Calculated properties

- (010) orthorhombic ordered Cd$_{0.5}$Zn$_{0.5}$O surface (No. 31), 6.1 Å film: GGA-PBEsol (remark: doubtful: the gap is so narrow that the bands may be crossed or inverted) calculated band gap 0.05 eV
- cubic CsKO (No. 216): DFT-LDA calculated band gap 1.82 eV
- (11$\bar{2}$0) trigonal Li$_3$LaCSe surface (No. 156), 6.1 Å film: HSE06@PBE calculated band gap 1.58 eV
- (10$\bar{1}$0) wurtzite InN surface, 6.2 Å film: GGA-PBEsol calculated band gap 0.75 eV; vs expt.: bulk InN (P63mc): band gap 0.7 eV (approximate)
- monoclinic Ni$_3$Sn$_3$Bi (No. 8): DFT-LDA calculated band gap 0.00 eV
- Al5NP4 (Imm2): HSE06@PBE calculated band gap 1.32 eV
- rhombohedral CdCl$_2$ (No. 166): PBEsol+D3(BJ) calculated band gap 3.31 eV; vs expt.: band gap 6.4 eV (single crystal, near-normal-incidence reflectance)
- alpha-SnSe (Pnma), sheet, 1 layer: HSE06@PBE calculated band gap 1.29 eV; vs expt.: SnSe (alpha phase, Pnma): band gap 1.4 eV (few layers, film, 6 layers, 4.2 K, scanning tunneling spectroscopy)
- (100) rutile SnO$_2$ surface (No. 136), 4.8 Å film: HSE06@PBE calculated band gap 3.29 eV; vs expt.: bulk SnO2 (rutile, P42/mnm): band gap 3.6 eV (direct, low temperature)
- hexagonal GeO$_2$ (No. 182): GGA-PBE calculated band gap 3.09 eV; vs expt.: GeO2 (rutile, P42/mnm): band gap 4.68 eV
- (010) monoclinic ordered In$_{0.5}$Al$_{0.5}$N surface (No. 8), 5.0 Å film: HSE06@PBE calculated band gap 1.80 eV; vs expt.: In0.5Al0.5N (alloy, wurtzite, P63mc): optical gap 2.56 eV (film, sputtered on sapphire, degenerate n-type 10^20-10^21 cm-3, Burstein-Moss shifted)
- orthorhombic ordered In$_{0.5}$Ga$_{0.5}$S$_{0.5}$Te$_{0.5}$ (No. 31): PBE0@PBE (remark: doubtful) calculated band gap 1.89 eV
- CdZnS2 (P3m1), (11-20) surface, 7.9 Å film: HSE06+D3(BJ) calculated band gap 3.32 eV
- monoclinic HfSSe (No. 8): GGA-PBEsol calculated band gap 0.62 eV
- (110) cubic LiI surface, 12.8 Å film: r2SCAN+D3(BJ) calculated band gap 4.48 eV; vs expt.: bulk LiI (Fm-3m): optical gap 5.94 eV (lowest exciton peak)
- (010) brookite TiO$_2$ surface (No. 61), 13.8 Å film: PBE+U calculated band gap 2.79 eV; vs expt.: bulk TiO2 (brookite, Pbca): band gap 3.2 eV (approximate)
- (110) cubic PtHgSn surface (No. 216), 11.3 Å film: GGA-PBEsol calculated band gap 0.00 eV
- orthorhombic W$_4$Ag (No. 69): GGA-PBE calculated band gap 0.00 eV
- Ta2VC3, (001) film, about 14 Å thick ({110} on the underlying cubic axes): optB88-vdW calculated band gap 0.00 eV
- B2 ScRh (No. 221): HSE06 hybrid DFT calculated band gap 0.00 eV; vs expt.: band gap 0 eV (CsCl type, a metal, no gap)
- (010) monoclinic ordered Sn$_{0.5}$Ge$_{0.5}$O$_2$ surface (No. 14), 9.4 Å film: GGA-PBE calculated band gap 1.49 eV
- orthorhombic PtNiGeSi (No. 26): revPBE calculated band gap 0.00 eV
- monoclinic NiV$_2$O$_6$ (No. 12): DFT-LDA calculated band gap 0.56 eV
- InGa2AlP4 (Cm), (010) surface, 3.9 Å film: GGA-PBEsol calculated band gap 1.95 eV